First-principles data

compound & symmetry & case & theory & remark & calculated VBM–CBM gap [eV] & measured \\
\hline
AlCuMo2 & P4/mmm & - & r2SCAN+rVV10 & - & 0.00 & - \\
Rb3ClBr2 & Immm & - & HSE06 & - & 5.57 & - \\
In3AlP4 & R3m & on the lattice of In3AlAs4 & LDA & - & 0.26 & In3AlP4 (alloy, P63mc): band gap 2.05 eV (nanostructure, 300 K, cathodoluminescence) \\
BaN2Zr & P4/nmm & external pressure of 16 GPa & r²SCAN & - & 1.29 & BaN2Zr (P4/nmm) at ambient pressure: band gap 1.97 eV (polycrystal, optical absorption edge) \\
NbMo4Si & Amm2 & +2% uniaxial strain along [001] & AM05 & - & 0.00 & - \\
BiInS3 & Cmc21 & - & PBEsol+D3 & - & 1.39 & BiInS3 (Pnma): band gap 1.3 eV (film, 500 nm, optical absorption) \\
IrRbS2 & P-3m1 & in the unit cell of KIrS2 & HSE06 & - & 2.45 & - \\
cubic ceric oxide & - & - & LDA+U & - & 2.38 & band gap 3.2 eV (cubic) \\
Bi2O2S & Pnnm & - & BEEF-vdW & - & 0.85 & - \\
ordered Sc0.6In0.4N & C2/m & - & GW (G₀W₀@r2SCAN) & - & 2.52 & - \\
AlIn6P7 & R3m & - & B3LYP+SOC & - & 1.79 & - \\
AlGaSc & P63/mmc & in the unit cell of MgScGa & HSE06 & - & 0.00 & - \\
TaRu3In2 & P4/mmm & - & HISS & - & 0.00 & - \\
MgHf2Zr & P4mm & - & HSE06 & - & 0.00 & - \\
PdNiGe & P4/nmm & +1.5% biaxial strain in the (110) plane, other dimensions held & MGGAC & - & 0.00 & - \\
Fe2NiPt5 & I4/mmm & ε_biax = -2.4% in the (001) plane & PBEsol & - & 0.00 & - \\
CdCl6CsGa & P312 & - & N12-SX & - & 5.04 & - \\
corundum-type manganic oxide & R-3c & - & PBEsol+DMFT & - & 0.00 & Mn2O3 (ζ, perovskite, P-1): band gap 0.45 eV (direct) \\
AgCuZn4 & P4/mmm & - & HSE06 & - & 0.00 & - \\
Ba2OTe & P4/nmm & +4.5% shear, axes [001] and [100] & CAM-B3LYP & - & 5.38 & unstrained Ba2OTe (P4/nmm): optical gap 3.0 eV (approximate value) \\
calcium monosulfide & P63/mmc & - & BEEF-vdW & - & 2.78 & CaS (Fm-3m): band gap 4.43 eV \\
Zn2GeO4 & Cmmm & - & HSE06 & - & 2.93 & Zn2GeO4 (willemite, R-3): band gap 4.6 eV \\
AlAsInP & P3m1 & - & DD-r2SCANH & - & 2.18 & - \\
ditantalum pentoxide & Cmmm & ε_biax = -1% in the (001) plane & HSE06 & - & 3.65 & unstrained Ta2O5 (phase not stated): band gap 3.9 eV \\
lithium indium disulfide & P-4m2 & - & B3LYP & - & 3.29 & LiInS2 (Pna21): band gap 3.54 eV (single crystal) \\
HfSnO4 & C2/m & - & HSE06 & - & 4.56 & - \\
Al3As7Ga2In2 & R3m & - & PBEsol & - & 0.26 & - \\
Cl6Rb2Si & Fm-3m & - & RS-DDH & - & 6.39 & - \\
CGe3Si6 & Cm & uniaxial [001] strain of -1.5% & r2SCAN+rVV10 & doubtful: the gap is so narrow that the bands may be crossed or inverted & 0.14 & - \\
AgGa2SbSe2 & I-4m2 & in the unit cell of AgGa2AsSe2 & LDA & - & 0.00 & - \\
CsF6ScZn & P312 & - & DSH & - & 12.20 & - \\
Al2Ga2SSe2Te3 & P1 & - & HISS & - & 1.83 & - \\